We ran PET-MAD-S 1.6 (machine-learned potential) on YTlOSe in Pmm2 (remark: doubtful: it relaxed to a cell whose proportions differ from the given one's by over 8%) and found that its volume is 28.5 Å³/atom.

When NbO2 in C2/m (-3% uniaxial strain along [001]) is calculated with GGA-PBE, the volume is 13.6 Å³/atom. As measured, unstrained NbO2 (I41/a) has a volume of 11.69 Å³/atom (diffraction).

When cassiterite (SnO$_{2}$) (biaxial ε$_{∥}$ = +2%, (110) plane) is calculated with r²SCAN, the volume is 12.5 Å³/atom. Measurements on unstrained SnO2 (P42/mnm) find a volume of 11.92 Å³/atom (diffraction).

When zinkosite (ZnSO$_{4}$) is calculated with GGA-PBEsol, the volume is 11.4 Å³/atom. Experiment gives ZnSO4 (Pnma) a volume of 11.48 Å³/atom (diffraction).

We ran LDA on rock-salt TiC in Fm-3m (at 2 GPa) and found that its volume is 9.6 Å³/atom. In experiments on TiC (Fm-3m) at ambient pressure, the volume is 10.13 Å³/atom (diffraction).

We ran GGA-PBE on barium strontium zirconium oxide (BaSrZr$_{2}$O$_{6}$) in P4/mmm and found that its volume is 14.9 Å³/atom.

We ran r²SCAN on the Ru-Co-Ni compound RuCoNi in C2/m and found that its volume is 11.8 Å³/atom.

When RuPtNiAl3 in P4mm is calculated with MACE-MPA-0 (machine-learned potential), the volume is 13.4 Å³/atom.

When BN in P$\bar{6}$m2 (under 2 GPa) is calculated with LDA, the volume is 8.3 Å³/atom. In the lab, BN (F-43m) at ambient pressure shows a volume of 5.91 Å³/atom (diffraction).

When barium titanium oxide (Ba$_{2}$TiO$_{4}$) in I4/mmm is calculated with CHGNet 0.3.0 (machine-learned potential), the volume is 15.9 Å³/atom. When Ba2TiO4 (P21/c) is measured, the volume is 17.61 Å³/atom (diffraction).

We ran GGA-PBEsol on strontium zirconium tin oxide (Sr$_{2}$ZrSnO$_{6}$) in I4/m and found that its volume is 13.5 Å³/atom.

When CsGaOSe in Pmm2 (under 1 GPa) is calculated with LDA, the volume is 23.9 Å³/atom.